Simulation summary

Crystal	Space group	System	Functional	Result	experiment
CrTaN2	P3m1	-	PBE	lattice parameter along the a axis 3.149 angstrom; c 5.502 angstrom; density ρ 9.168 g/cm³; mean NN distance 1.930 angstrom	-
Pd4GdB4	P42/nmc	-	PBE+U	atomic volume 12.5 Å³/atom	-
Ti4AlC2Bi	P-6m2	on the lattice of Ti4AlC2Sb	PBEsol	mean NN distance 2.300 angstrom; mean bond length between the Bi site and its 12 nearest neighbours 3.030 angstrom	-
Cu2NiAl	Fm-3m	-	PBEsol	lattice parameter along the a axis 5.718 angstrom; density ρ 7.558 g/cm³; mean NN distance 2.476 angstrom	-
Mg2SbCl	P3m1	-	LDA	computed minimum direct band gap 0.750 eV	-
tricesium bismuthide (Cs3Bi)	Fm-3m	on the lattice of Cs3Sb	LDA	directional harmonic mean hole mass ⟨1/mh*⟩⁻¹ 0.500 m_0	-
Ag3Sb	Pmmn	+2% biaxial strain in the (010) plane	PBEsol	atomic volume 19.0 Å³/atom	unstrained Ag3Sb (Pmmn): volume = 19.03 Å³/atom (diffraction)
PtSnS2Se2	-	two-dimensional crystal, +1% uniaxial strain in its plane, at right angles to a shortest lattice vector	MACE-MPA-0+D3(BJ) (machine-learned potential)	strain energy 0.794 meV per atom; 2D uniaxial stress σ (positive in tension) 0.657 N/m	-